First-principles data

formula, space group, method, volume [A^3/atom], experiment
Sc6AlInN8, P2, PET-OMAD-S (machine-learned potential), 11, -
GeSi2, Imma, MACE-MPA-0 (machine-learned potential), 21, -
ScAlO3, C2/m, SevenNet-l3i5 (machine-learned potential), 12, "ScAlO3 (Pnma): volume 9.30 Å³/atom (293 K, diffraction)"
hafnium tin oxide (HfSnO4), Cmmm, DFT (PBE), 13, -
In4AlSb4As, P1, PET-OMat-S (machine-learned potential), 34, -
Cd2AsCl, R3m, DFT (PBEsol), 29, -
Cd6S4TeSe, Cm, DFT (r2SCAN), 22, -
PbSn, Pmma, DFT (PBEsol), 38, -
Ba3Sr3GaBiO2, P-4m2, DFT (r2SCAN), 30, -
Al4As3Sb, Pmm2, GFN1-xTB (tight binding), 23, -
Ni-Cu-Al compound Ni2CuAl3, Cmmm, DFT (PBEsol), 12, -
Ru-Rh-Co-Al compound RuRhCoAl3, Amm2, DFT (r2SCAN), 13, -
YAl3N4, R-3m, PW91, 10, -
scandium aluminum nitride (Sc3Al2N5), Immm, PET-OMat-S (machine-learned potential), 10, -
GaAlO3, R3c, DFT (PBE), 9, -
Al-Cu compound AlCu, P-6m2, DFT (PBEsol), 13, AlCu (C2/m): volume 14.03 Å³/atom (diffraction)